Computed values

Ga4TeSeS2 (P3m1), -3.6% biaxial strain in the (0001) plane, other dimensions held by DFT (LDA) => calculated energy band gap 0.0 eV
CuScW2O8 (#3) by SevenNet-0 (machine-learned potential) => lowest zone-center optical phonon frequency (negative if imaginary) 73.47 cm^-1
BaCaTi2O6 (#123), [110] axis strained uniaxially by +1% by rigid-ion Morse (force field) => volume per atom 12 Å3/atom
WSe2, nanosheet by PBE0@PBE => calculated lowest direct bandgap 2.868 eV
ScAlN2 (#187) by GW (G0W0@PBE) => calculated energy band gap 2.7 eV
famatinite-type Cu3SbSe4, +4.5% [110]/[001] shear strain by MACE-MPA-0 (machine-learned potential) => strain energy 2.694 meV/atom, σ_shear 0.810 GPa
ZrMn6Al3As3 (#187) by SCAN => magnetic moment 1.0 μ_B/atom
cubic BaF2 by r2SCAN+rVV10 => calculated energy band gap 7.1 eV; vs observed: band gap 10.5 eV
In3GaN3As (#38) by revPBE+D3(BJ) => volume per atom 17 Å3/atom
HfTiO4 (#8), [010] axis strained uniaxially by +2% by PET-OMat-S (machine-learned potential) => strain energy 3.189 meV/atom, applied uniaxial stress (σ > 0 for tension) 3.829 GPa
Y6ScGaN8 (#12) by WC (remark: doubtful: the gap is so narrow that the bands may be inverted) => me* 0.19 m₀
rock-salt VN (Fm-3m) by LDA+SOC => DOS within ~0.2 eV of EF 0.838 states/eV per atom